Calculated properties

formula & space group & case & method & atomic volume [Å^3/atom] & observed \\
\hline
CaCN$_2$ & P6$_3$/mmc, No. 194 & - & r²SCAN & 14.5 & CaCN2 (R-3m): volume 14.54 Å³/atom (diffraction) \\
LuNiSi$_2$ & Cmcm, No. 63 & - & r²SCAN & 15.4 & - \\
Ba$_2$Ta$_2$O$_7$ & Cmcm, No. 63 & - & r²SCAN+rVV10 & 14.5 & - \\
YScS2 & R-3m & - & r²SCAN & 19.4 & - \\
BaAl$_2$Si$_2$O$_8$ & P2$_1$/c, No. 14 & - & r²SCAN & 14.4 & volume 14.35 Å³/atom (diffraction) \\
SrTa$_2$Cl$_{12}$ & I4$_1$22, No. 98 & spin-restricted & r²SCAN+rVV10 & 27.7 & - \\
LaCoBN & P4/nmm, No. 129 & - & r²SCAN & 12.8 & - \\
H$_2$B$_2$P$_2$O$_7$ & P2$_1$2$_1$2, No. 18 & - & r²SCAN & 10.7 & - \\
Re$_3$H & P6$_3$22, No. 182 & - & r²SCAN & 11.4 & - \\
YFeSi & P4/nmm & - & r²SCAN & 18.3 & - \\
V$_2$MoO$_8$ & Cm, No. 8 & - & r²SCAN & 13.3 & V2MoO8 (Cmm2): volume 13.18 Å³/atom (diffraction) \\
Si(OH)$_2$F$_2$ & Pbca, No. 61 & - & r²SCAN+rVV10 & 7.5 & - \\
Sc$_2$RhO$_2$ & I4/mmm, No. 139 & - & r²SCAN+rVV10 & 14.1 & - \\
Ca$_2$MgIn$_3$ & P3m1, No. 156 & - & GGA-PBEsol & 26.4 & - \\
B1 RbF & - & - & PBE0 & 23.0 & volume 22.43 Å³/atom (diffraction) \\
Y2PdAl & Fm-3m & - & GGA-PBEsol & 22.1 & - \\
LaOBr & P4/nmm & - & GGA-PBEsol & 20.7 & volume 21.31 Å³/atom (diffraction) \\
Ba2Cu2HgO4 & C2/m & - & r²SCAN & 18.9 & - \\
B$_2$S$_3$-I & - & - & r²SCAN & 21.3 & volume 20.04 Å³/atom (diffraction) \\
Tl$_2$MnReCl$_6$ & I4/m, No. 87 & - & r²SCAN+rVV10 & 23.3 & - \\
CaPb3F8 & Pm-3m & - & r²SCAN & 16.3 & - \\
Ca$_2$AlSi$_3$ & Fmmm, No. 69 & - & r²SCAN & 21.2 & - \\
LaZn$_2$As$_2$ & P$\bar{3}$m1, No. 164 & - & r²SCAN & 22.0 & - \\
Ac$_2$ZnO$_4$ & I4/mmm, No. 139 & - & HSE & 16.0 & - \\